How well do first-principles methods describe Fe3O4 (Fd-3m)?

Formation energy
- calculated, DFT-PBEsol: -1.208 eV/atom
- experiment: -267 kcal/mol, or -1.65 eV/atom (formation enthalpy, spinel, 298 K)
- experiment: -1118.4 kJ/mol, or -1.6559 eV/atom (formation enthalpy, magnetite, α, 298 K)
- experiment: -1108.8 kJ/mol, or -1.6417 eV/atom (formation enthalpy, 298 K)
- experiment: -1120 kJ/mol, or -1.66 eV/atom (formation enthalpy, 298 K, thermochemical tables)

Density
- calculated, DFT-PBEsol: 5.904 g/cm³
- experiment: 5.24 g/cm³ (spinel, X-ray density)
- experiment: 5.17 g/cm³ (magnetite, specific gravity)
- experiment: 5.2 g/cm³ (inverse spinel)

Net moment
- calculated, DFT (LDA): 0.857 μB/atom
- experiment: 0.57 μB (saturation moment per atom, magnetite, approximate value)
- experiment: 0.6 μB (saturation moment per atom, spinel)
- experiment: 0.586 μB (saturation moment per atom, inverse spinel, low temperature)

Lattice constant a
- calculated, DFT-PBEsol: 8.046 Å
- experiment: 8.39 Å
- experiment: 8.397 Å (magnetite (spinel))
- experiment: 8.396 Å (inverse spinel)

Volume
- calculated, CHGNet 0.3.0 (machine-learned potential): 11.42 Å³/atom
- calculated, DFT-PBEsol: 9.302 Å³/atom
- experiment: 10.56 Å³/atom (diffraction)